First-principles data

formula	symmetry	system	method	remark	result	measured
PNS2Cl6	Immm	-	DFT (LDA)	doubtful	electron effective mass 1.66 m₀	-
V3Mn4Ga	Pmmm, no. 47	-	rVV10	doubtful	atomic volume 12 Å^3/atom	-
NiSe2	C2/m, no. 12	+3.6% (001) biaxial strain	PET-OMAD-S (machine-learned potential)	-	energy relative to the unstrained structure 18.34 meV per atom; average in-plane normal stress (+ tensile, − compressive) 4.692 GPa	-
ZrPtO4	I4_1md, no. 109	-	B3PW91	-	calculated energy gap 3.0 eV	-
SrCaFeN2	C2/m	-2.25% uniaxial strain along [100]	DFT-PBEsol	doubtful	electron effective mass 3.94 m₀	-
Ag2CdSiS2Se2	C2, no. 5	-	hybrid DFT (HSE06)	-	calculated energy gap 1.7 eV	-
InPbI3	Cmcm	-	DFT-PBEsol	-	directional harmonic mean hole mass ⟨1/mh*⟩⁻¹ 0.996 m₀; VRH shear modulus G 4.56 GPa; Young's modulus (Voigt–Reuss–Hill average) 12.75 GPa; νH 0.398; longitudinal wave speed cL in a polycrystal 2.126 km s⁻¹	-
PbSn2S3	P-3m1, no. 164	uniaxial [1-100] strain of -2.25%	MACE-MPA-0 (machine-learned potential)	-	atomic volume 26 Å^3/atom	-
LaCo3CuC	P6/mmm	-	MACE-MPA-0 (machine-learned potential)	without LO-TO splitting	maximum zone-center phonon frequency (no LO-TO splitting) 534 cm^-1	-
Ge3Si6C	R3m, no. 160	+2% (0001) biaxial strain	DFT (r2SCAN)	-	out-of-plane strain ε⊥ for the (0001) orientation -0.702 %	-
CsScS2	P6_3/mmc, no. 194	-	DFT-PBEsol	-	formation energy -1.8 eV per atom	-
Na3TaF8	C2/c	-	G0W0+BSE	-	Eb^exc of the direct-exciton ground state 3.421 eV; spectral position of the lowest-energy bright exciton 6.970 eV; BSE refractive index at 589 nm 1.470	-
ZnO	R3m, no. 160	-2% (10-10) biaxial strain	DFT-PBEsol	-	electron effective mass 0.13 m₀	unstrained ZnO (P63mc): electron mass 0.3 m_e
ZrSnPt2Se8	P1, no. 1	+1% (001) biaxial strain	r2SCANh	-	calculated energy gap 1.2 eV	-
Be5Fe	F-43m, no. 216	uniaxial [001] strain of +1.5%	DFT-PBEsol	-	density of states within about 0.2 eV of the Fermi energy 0.542 states/eV per atom; spin polarization P close to the Fermi level -57.51 %; largest local magnetic moment (spin contribution) 1.300 μB; magnetocrystalline anisotropy K per atom (K > 0 for an easy axis) 0.008 meV per atom; Ku 0.152 MJ/m³; M_orb for the most magnetic atomic species 0.103 μB	-
Ga5Al3Bi8	Amm2	-	optPBE-vdW	-	density of states within about 0.4 eV of the Fermi energy 0.094 states/eV per atom	-